crystal  space group  system  functional  remark  calculated smallest direct gap [eV]  experiment
CaTiO3  P4mm  -  HSE06  -  4.397  CaTiO3 (orthorhombic perovskite, Pnma): smallest direct gap = 3.5 eV (Gamma-Gamma, approximate)
ordered HgS0.5Se0.5  P3m1  -  r2SCANh  doubtful: the k-mesh, or the interpolation on it, may be too coarse  0.248  -
orthorhombic FeS2  -  under biaxial strain of +1% in the (001) plane  HSE06  -  2.720  -
KLaC2O6  Cm  under biaxial strain of +3% in the (001) plane  HSE06@PBE  doubtful  7.927  -
ordered AlAs0.5Sb0.5  Pmn21  -  RPBE  -  0.999  -
MgO  Fm-3m  +1.5% biaxial strain in the (111) plane  HSE06@PBE  -  6.160  unstrained MgO (Fm-3m): band gap = 7.8 eV
AuNaTe4  P2/c  -  PBE+D3  -  0.520  -
GaYO3  R-3c  -  r²SCAN  -  4.469  -